Simulation summary

Crystal, Symmetry, Case, experimental value, Functional, Remark, Result
CsLiCu2Br4, I222, [100] axis strained uniaxially by +0.5%, -, DD-RSH-CAM, doubtful: the differences between the cells may be largely numerical noise or rounding, calculated minimum direct energy gap 6.511 eV
alpha-cobalt, P6_3/mmc, -, volume 11.08 Å³/atom (diffraction), EAM (force field), -, V/N 11 Å^3/atom
SrSnAs, P2_1/m, -, -, r²SCAN, -, V/N 29 Å^3/atom
Rb3LuBrCl5, P1, -, -, HSE06, -, calculated minimum direct energy gap 5.996 eV
Sr2Fe2OS2F2, I4/mmm, -, "ordered moment 3.3 μB (for Fe, give or take 0.1, taking the structure to be a non-collinear two-k one, at 12 to 20 K, by neutron diffraction, on a powder)", r2SCAN+rVV10, -, DOS near EF (about ±0.2 eV) 0.246 states/eV per atom; electron spin polarization in an energy window around EF -99.37 %; maximum site-projected spin moment 3.427 Bohr magnetons
Ba2CdH6, P-3m1, -, -, SevenNet-0 (machine-learned potential), without LO-TO splitting, highest optical phonon frequency at Γ 1104 1/cm
Ti4ZnSiC2, P-6m2, -, -, r²SCAN, -, V/N 13 Å^3/atom
Zr4Al, I4/m, -, -, SevenNet-0 (machine-learned potential), without LO-TO splitting, highest optical phonon frequency at Γ 234 1/cm
HfTi2Au, P4/mmm, -, -, HSE06, -, bulk modulus B 130 GPa
Ga2S2Te, Cc, -, -, GGA-PBEsol, -, lowest q = 0 optical phonon frequency ν_opt (minus sign if imaginary) 50.76 1/cm; average high-frequency dielectric constant 7.448; long-wavelength refractive index n∞ averaged over polarisation directions 2.729
Si3C2, Cm, -0.8% equibiaxial strain in (001), -, GGA-PBEsol, -, V/N 12 Å^3/atom
ScWN3, Pm, -, -, GGA-PBEsol, -, Sc-site bond length averaged over the 6 nearest neighbours 2.192 angstrom